Compound  Space group  Case  Theory  Remark  Result  measured
SrCa5Te6  C2/m  -  PBEsol  without LO-TO splitting  highest zone-center phonon 213 cm-1  -
In2ZrF6  P-3m1  -3.6% biaxial strain in the (0001) plane, other dimensions held  rVV10  -  energy relative to the unstrained cell 9.744 meV/atom; mean in-plane stress, positive in tension -2.801 GPa  -
Ag3 Ni2  R-3m, No. 166  -  HSE06  doubtful  formation energy 0.1 eV/atom  -
Sr2InNbO6  Fm-3m  -  r2SCAN+D3(BJ)-ATM  -  volume 14 Å³/atom  Sr2InNbO6 (P21/c): volume = 13.36 Å³/atom (diffraction)
Al2 Bi1 Sb1  I-42d, No. 122  -  HSE06  -  volume 31 Å³/atom  -
Al1 B1 In1 P3  Cm, No. 8  -  PBEsol  without LO-TO splitting  highest zone-center phonon 685 cm-1  -
Al3 As2 B1 N2  Cm, No. 8  -  r2SCAN+D3(BJ)  -  formation energy -0.7 eV/atom  -
MoCuZn2  P4/mmm  -  PBEsol  doubtful: the k-mesh, or the interpolation on it, may be too coarse  resistivity at 300 K 8 μΩ cm  -
ordered In0.5Al0.25Ga0.25Se  Cm, No. 8  -  PBEsol  -  hole mass (harmonic mean over directions) 0.486 m_e; shear modulus (Hill average) 14.95 GPa; Young's modulus (Hill average) 37.26 GPa; highest zone-centre vibration of the computed cell 386.3 cm⁻¹; energy of mixing from InAlSe2 and InGaSe2 in the Cm structure 0.680 meV/atom; Poisson's ratio (Hill average) 0.246  -
C6 Hf1 Mo1 Si4  Pmm2, No. 25  -  MACE-MPA-0 (machine-learned potential)  -  formation energy -0.1 eV/atom  -
CsK3AuCl3  Pm-3m  -1.5% biaxial strain in the (111) plane  mBJ  -  calculated band gap 4.5 eV  -
Ge2 Pd1 Zr1  P4/nmm, No. 129  -  LDA  doubtful  density of states within about 0.2 eV of the Fermi level 0.523 states/eV per atom  -
As6 Hf4 Pb1 Sn1  I-42m, No. 121  under biaxial strain of +1.6% in the (100) plane  PBEsol  -  volume 20 Å³/atom  -
B1 In1 N2  P-4m2, No. 115  -  PBEsol  -  elastic constant C13 155.2 GPa; elastic constant C33 428.6 GPa; elastic constant C44 118.6 GPa; Poisson's ratio (Hill average) 0.279; longitudinal speed of sound in a polycrystal 7.590 km/s; transverse speed of sound in a polycrystal 4.202 km/s  -
Cd6 S1 Se3 Te2  C2, No. 5  -  r2SCAN+D4  -  electron effective mass 0.10 m_e  -
As3 Au1 In4 Sb2  Imm2, No. 44  -  LDA  doubtful: it includes the strain energy of another functional's geometry  formation energy 0.0 eV/atom  -